| crystal | space group | method | remark | result | measured |
|---|---|---|---|---|---|
| CaIrO₆Pb₂ | P2₁/c | HSE06 | - | calculated minimum direct band gap 0.89 eV | - |
| C10H8MnN14 | P-1 | HSE06 | - | calculated minimum direct band gap 2.85 eV | - |
| BaCaGa4O8 | Imm2 | HSE06 | - | calculated minimum direct band gap 4.93 eV; calculated band gap in the presence of spin-orbit coupling 4.92 eV | - |
| O₄SmY | Cm | r2SCAN | 4f levels left out | calculated minimum direct band gap 4.52 eV | - |
| Cu₃O₄Sr | Pm-3n | HSE06 | - | calculated minimum direct band gap 2.66 eV | - |
| LiGd2AsS2 | Immm | r2SCAN | - | calculated minimum direct band gap 1.40 eV | - |
| AgBiIn₄S₈ | R3m | HSE06 | - | calculated minimum direct band gap 1.07 eV; calculated band gap in the presence of spin-orbit coupling 0.65 eV; calculated smallest direct gap including spin–orbit coupling (SOC) 1.08 eV | - |
| HgSiAsH | P3m1 | HSE06 | - | calculated minimum direct band gap 2.37 eV; calculated band gap in the presence of spin-orbit coupling 1.78 eV; calculated smallest direct gap including spin–orbit coupling (SOC) 2.31 eV | - |
| C₂₁H₁₅FO₂S | P2₁ | HSE06 | - | calculated minimum direct band gap 3.63 eV; calculated band gap in the presence of spin-orbit coupling 3.57 eV | - |
| Cl₂CrO₂ | P2₁ | HSE06 | - | calculated minimum direct band gap 3.50 eV; calculated band gap in the presence of spin-orbit coupling 3.46 eV | - |
| C5H6ClN3O | P21/c | r2SCAN+rVV10 | - | calculated minimum direct band gap 3.62 eV | - |
| BaY₂F₈ (BYF) | I-42m | HSE06 | - | calculated minimum direct band gap 9.24 eV; calculated band gap in the presence of spin-orbit coupling 9.15 eV | - |
| Sr2OTe | P4/nmm | HSE06 | - | calculated minimum direct band gap 2.80 eV; calculated band gap in the presence of spin-orbit coupling 2.58 eV; calculated smallest direct gap including spin–orbit coupling (SOC) 2.58 eV | - |
| BaBr₈Ga₂Pa | P2/m | HSE06 | - | calculated minimum direct band gap 3.23 eV | - |
| pyrochlore lanthanum hafnate | - | GW (G₀W₀@r2SCAN) | - | calculated minimum direct band gap 6.47 eV; VBM quasiparticle weight Z 0.78; Z(CBM) 0.83; calculated band gap in the presence of spin-orbit coupling 6.40 eV; calculated smallest direct gap including spin–orbit coupling (SOC) 6.40 eV | La2Hf2O7 (Fd-3m): band gap 5.6 eV (film, photoconductivity) |
| ZnIn2S4 | P-42m | HSE06 | - | calculated minimum direct band gap 2.52 eV; calculated band gap in the presence of spin-orbit coupling 2.50 eV | ZnIn2S4 (hexagonal, P63mc): band gap 2.5 eV (powder, 300 K, UV-Vis diffuse reflectance); ZnIn2S4 (phase not stated): band gap 2.29 eV |